Simulation summary

Crystal & Symmetry & Case & Method & Remark & Result & measured \\
\hline
MgZn5O6 & No. 146 & ε_biax = +2% in the (0001) plane, all other strains zero & PBE & - & CBM effective mass 0.18 mₑ & - \\
Na8Ag6Fe2O9 & No. 147 & - & r2SCAN & - & net magnetic moment μ 0.00 Bohr magnetons per atom & - \\
HfZrSi2O8 & No. 21 & - & PBE & - & formation energy per atom -2.89 eV per atom & - \\
MnZnC2O6 & No. 148 & - & PBEsol & - & cell volume per atom 9.7 Å³/atom & - \\
W3Pt2Al4 & No. 21 & in the unit cell of W3Cu2Al4 & PBEsol & - & electronic density of states near the Fermi level (within about 0.2 eV) 0.718 states/eV per atom & - \\
ZrSiO4 & P21 & - & rigid-ion Morse (force field) & - & cell volume per atom 17.5 Å³/atom & ZrSiO4 (I41/amd): volume 10.93 Å³/atom (diffraction) \\
CaPbSn2Se6 & No. 123 & - & PBEsol & - & formation energy per atom -0.28 eV per atom & - \\
GaAl2Sb3 & No. 119 & - & PET-OMAD-S (machine-learned potential) & - & elastic constant C44 36.85 GPa & - \\
TiNbCN & No. 8 & under biaxial strain of +1.5% in the (001) plane & PBEsol & - & cell volume per atom 10.4 Å³/atom & - \\
Na2CoCrO4 & No. 164 & - & PBE & doubtful & orientationally averaged effective hole mass (harmonic average) 6.830 mₑ; largest single-site spin moment (m_max) 2.828 μ_B & - \\
double perovskite Sr2NiWO6 & No. 87 & - & PBE & - & net magnetic moment μ 0.20 Bohr magnetons per atom & - \\
CuSn3O4 & No. 99 & - & LDA (VWN) & - & electronic density of states near the Fermi level (within about 0.2 eV) 0.217 states/eV per atom & - \\
PbSO4 & No. 31 & - & PBE & - & cell volume per atom 15.8 Å³/atom & - \\
Si2CGe & No. 115 & ε_biax = +2% in the (001) plane, all other strains zero & GFN1-xTB (tight binding) & - & lowest zone-center optical phonon frequency (negative if imaginary) 159.5 cm^-1 & - \\
Os & P63/mmc & - & r2SCAN & - & cell volume per atom 14.0 Å³/atom & volume 13.99 Å³/atom (diffraction) \\
CrMn2S3 & No. 12 & - & PBEsol & - & density 5.322 g cm⁻³; ⟨dNN⟩ 2.361 Å; cell parameter a 17.17 Å; b lattice parameter 3.308 Å; lattice parameter c 5.670 Å; conventional unit cell angle β 90.04 degrees & - \\
1T-NiTe2 & - & - & r2SCAN & - & electronic density of states near the Fermi level (within about 0.2 eV) 0.512 states/eV per atom & - \\
MgEu & No. 221 & -1% [001] uniaxial strain & PBE & doubtful & electronic density of states near the Fermi level (within about 0.2 eV) 1.631 states/eV per atom; spin polarization near the Fermi level 56.66 % & - \\
In & No. 166 & - & PBEsol+SOC & - & electronic density of states near the Fermi level (within about 0.4 eV) 0.441 states/eV per atom & - \\
WTa6 & No. 69 & - & EAM (force field) & - & lowest zone-center optical phonon frequency (negative if imaginary) 35.45 cm^-1 & - \\
Sn5O6 & P21/c & +1.2% uniaxial strain along [001] & vdW-DF-cx & - & orientationally averaged effective hole mass (harmonic average) 0.783 mₑ & - \\
Si2GeN4 & P21/m & -1% uniaxial strain along [010] & PBEsol & - & computed Eg 3.70 eV & - \\
Ge4SSe7 & C2 & +0.5% biaxial strain in the (010) plane & r2SCAN & - & orientationally averaged effective hole mass (harmonic average) 0.540 mₑ; E_strained − E_unstrained 0.235 meV per atom; average of the two in-plane principal stresses (tension taken as positive) 0.264 GPa & - \\
RbNaLi2O2 & No. 31 & +2.4% [001] uniaxial strain & PBEsol & - & cell parameter a 3.435 Å; b lattice parameter 6.091 Å; lattice parameter c 9.191 Å; density 2.665 g cm⁻³; ⟨dNN⟩ 2.100 Å; shortest Na–X distance (X in the first shell) 2.246 Å & - \\